Calculated properties

[HSE06+BSE] MgZnO2 (P3m1), uniaxial [0001] strain of +1.5%: refractive index at λ = 589 nm from the Bethe–Salpeter equation = 1.968
[HSE06+BSE] Rb2AcBiS4 (P2/m), at 6 GPa: refractive index at λ = 589 nm from the Bethe–Salpeter equation = 2.789
[HSE06+BSE] wurtzite beryllium selenide: refractive index at λ = 589 nm from the Bethe–Salpeter equation = 2.579
[HSE06+BSE] Ba2La4SO7 (R3m), (0001)-plane biaxial strain: +4.5%: refractive index at λ = 589 nm from the Bethe–Salpeter equation = 2.121
[HSE06+BSE] GaAl2N3 (P-3m1): refractive index at λ = 589 nm from the Bethe–Salpeter equation = 2.444; vs lab value: GaAl2N3 (alloy, P63mc): refractive index 2.211 (film, along c, prism coupling at 632.8 nm)
[HSE06+BSE] BeZnSe2 (P3m1): refractive index at λ = 589 nm from the Bethe–Salpeter equation = 2.711
[G0W0+BSE] orthorhombic strontium zirconate (Pnma): refractive index at λ = 589 nm from the Bethe–Salpeter equation = 2.141
[HSE06+BSE] rutile TiO2 (P42/mnm): refractive index at λ = 589 nm from the Bethe–Salpeter equation = 2.753; vs lab value: refractive index 2.7 (rutile, in air)
[G0W0+BSE] MgZn2S3 (P-4m2): refractive index at λ = 589 nm from the Bethe–Salpeter equation = 2.370
[HSE06+BSE] HfSn2O6 (P-31m): refractive index at λ = 589 nm from the Bethe–Salpeter equation = 2.078
[G0W0+BSE] K2TlInO4 (P2/m): refractive index at λ = 589 nm from the Bethe–Salpeter equation = 2.150
[HSE06+BSE] RbNaMgO2 (C2/c): refractive index at λ = 589 nm from the Bethe–Salpeter equation = 1.873
[HSE06+BSE] YGa4AlN6 (P3m1): refractive index at λ = 589 nm from the Bethe–Salpeter equation = 2.508
[HSE06+BSE] wurtzite magnesium telluride, shear strain of +1.5% between the [11-20] and [0001] directions: refractive index at λ = 589 nm from the Bethe–Salpeter equation = 2.741
[HSE06+BSE] Rb4ClBr3 (Pm-3m), uniaxial [110] strain of -1.2%: refractive index at λ = 589 nm from the Bethe–Salpeter equation = 1.760
[HSE06+BSE] w-BN (P63mc): refractive index at λ = 589 nm from the Bethe–Salpeter equation = 2.132; vs lab value: BN (cubic (zincblende), F-43m): refractive index 2.117 (at 589 nm, 300 K)